Calculations on Sc4TiIr5 (P4/mmm, tetragonal) with HSE06 yield a theoretical bandgap of 0.0 eV.
With HSE06, we obtain for NbSi (P213) a theoretical bandgap of 0.0 eV.
With PBEsol+SOC, we obtain for a CaCo2B2N(100) slab (I4/mmm, tetragonal) (3.4 Å film) a theoretical bandgap of 0.0 eV.
With HSE06, we obtain for a (001)-oriented film of Ni4Au2Si7 (about 8 Å thick, with Co for the outermost Ni) a theoretical bandgap of 0.0 eV.
With HSE06, we obtain for the (11-20) surface of LuBiO2 (R-3m) (3.4 Å film) a theoretical bandgap of 0.4 eV.
With HSEsol, we obtain for a (11-20)-oriented film of Hf3TiP4 (about 7 Å thick) a theoretical bandgap of 0.0 eV.
With HISS, we obtain for Ti3In (Fm-3m, cubic) a theoretical bandgap of 0.0 eV.
Calculations on a lanthanum cobaltate(001) slab (Pnma, orthorhombic) (5.4 Å film) with r2SCAN yield a theoretical bandgap of 0.5 eV. As measured, bulk LaCoO3 (perovskite, R-3c) has a band gap of 0.8 eV (approximate value).
With LDA, we obtain for tellurium (C2, monoclinic) (remark: doubtful: the gap is so narrow that the bands may be crossed or inverted) a theoretical bandgap of 0.0 eV. Measurements on Te (P3121) find a band gap of 0.33 eV.
Calculations on a Mg3Y4Ru2(110) slab (P2/m, monoclinic) (13.6 Å film) with SG4 yield a theoretical bandgap of 0.0 eV.
With r2SCAN+D3(BJ), we obtain for Al3Ga3S6TeSe2 (Cm, monoclinic) a theoretical bandgap of 1.1 eV.
Calculations on Nb2Cu4AlGa (P4/mmm, tetragonal) with HSE06 yield a theoretical bandgap of 0.0 eV.